{"formula": "β-tridymite SiO2", "sg": "P63/mmc", "case": "+1.2% equibiaxial strain in (0001)", "xc": "PBEsol", "atomic volume [Å^3/atom]": 17.4, "lab value": "unstrained SiO2 (P63/mmc): volume = 15.23 Å³/atom (diffraction)"}
{"formula": "hexagonal BaTiO3", "sg": "P63/mmc", "case": "-1% uniaxial strain along [1-100]", "xc": "PET-MAD-S 1.6 (machine-learned potential)", "remark": "without LO-TO splitting", "highest-frequency Γ mode without LO–TO splitting [1/cm]": 782, "lab value": "unstrained BaTiO3 (tetragonal perovskite, P4mm): highest zone-centre phonon = 520 cm⁻¹ (powder, 300 K, Raman spectroscopy)"}
{"formula": "ZrNb2CN2", "sg": "I4/mmm", "case": "in the unit cell of Hf2ZrCN2", "xc": "PBEsol", "density of states within about 0.2 eV of the Fermi energy [states/eV per atom]": 0.412, "ħω_p (directional average) [eV]": 6.861, "intraband plasma energy for polarisation parallel to the basal plane [eV]": 8.026, "Drude plasma frequency for light polarized along c [eV]": 3.519, "orientation-averaged ρλ product [10⁻¹⁶ Ω m²]": 7.997, "basal-plane resistivity scaling figure of merit (ρ0λ) [10⁻¹⁶ Ω m²]": 6.007}
{"formula": "TiZrSi4", "sg": "C2/m", "xc": "PBE", "remark": "doubtful: it includes the strain energy of another functional's geometry", "E_f [eV atom⁻¹]": -0.58}
{"formula": "6H-SiC", "sg": "P63mc", "case": "+1.2% equibiaxial strain in (11-20)", "xc": "PBEsol", "E_strain [meV/atom]": 4.977, "mean in-plane stress σ∥ (positive = tensile) [GPa]": 6.378}
{"formula": "ScCu2InO4", "sg": "C2/m", "case": "-1.5% uniaxial strain along [001]", "xc": "PBEsol", "E_strain [meV/atom]": 1.377, "uniaxial stress (tension positive) [GPa]": -2.002}
{"formula": "Au2TaNbS6", "sg": "Pmc21", "xc": "LDA", "calculated band gap [eV]": 0.16}
{"formula": "ZrHfI8", "sg": "P2", "xc": "SevenNet-0+D3(BJ) (machine-learned potential)", "atomic volume [Å^3/atom]": 38.3}
{"formula": "NbVMn2O6", "sg": "R3", "xc": "MACE-MPA-0 (machine-learned potential)", "remark": "not the ground state", "elastic stiffness coefficient c11 [GPa]": 207.8, "elastic stiffness coefficient c12 [GPa]": 179.3, "elastic stiffness coefficient c13 [GPa]": 97.18, "elastic stiffness coefficient c33 [GPa]": 162.3, "elastic stiffness coefficient c44 [GPa]": -152.8}
{"formula": "SnPbSbCl", "sg": "R3m", "xc": "PBEsol", "remark": "without LO-TO splitting", "highest-frequency Γ mode without LO–TO splitting [1/cm]": 133}
{"formula": "Al2TiLa3O9", "sg": "P4/mmm", "case": "+2% equibiaxial strain in (001)", "xc": "PBE", "density of states within about 0.4 eV of the Fermi energy [states/eV per atom]": 0.169, "spin polarization near EF [%]": 41.74, "highest spin moment of any atom [μ_B]": 0.593}
{"formula": "MgCaPI", "sg": "R3m", "xc": "MACE-MPA-0+D3(BJ) (machine-learned potential)", "E_f [eV atom⁻¹]": -1.27}